With HSE06, we obtain for NaY4Cu3W8O32 (space group C2) a volume of 12.5 Å³/atom.

Calculations on Nb2Sn (space group I4/mmm) with r2SCAN yield a bulk modulus of 162 GPa.

Calculations on PNF2 (space group Cmc2_1) with HSE06 yield a theoretical least direct gap of 7.68 eV.

With r2SCAN+rVV10, we obtain for Ca3CuSi2(001) surface (space group Pnma) a work function of 3.23 eV.

With r2SCAN, we obtain for β-PrZnPO (space group R-3m) (remark: 4f moments left out) a net moment of 0.00 μB/atom.

With r2SCAN+rVV10, we obtain for Ca2AgSbO6(112) surface (space group P2_1/c) an ionization energy of 6.28 eV.

With r2SCAN, we obtain for LuCuS2 (space group P3m1) a volume of 19.4 Å³/atom. As measured, LuCuS2 (Pnma) has a volume of 20.06 Å³/atom (diffraction).

With r2SCAN, we obtain for HfMoSi(210) surface (space group Pnma) an adsorption energy of F by r2SCAN of -1.801 eV.

Calculations on LaBiO3(01-12) surface (space group R3c) with r2SCAN (remark: may be polar) yield a surface energy of 0.72 J/m2.

Calculations on Na2Pb3S4 (space group C2/m) with r2SCAN+rVV10 yield a volume of 27.0 Å³/atom.

With r2SCAN+rVV10, we obtain for hexagonal close-packed Lu(0001) surface a work function of 3.64 eV. In the lab, Lu (P63/mmc) shows a work function of 3.15 eV.

Calculations on (H3O)4PtHfF12 (space group P-1) with r2SCAN+rVV10 yield a shear modulus of 10 GPa and a Young's modulus of 25 GPa.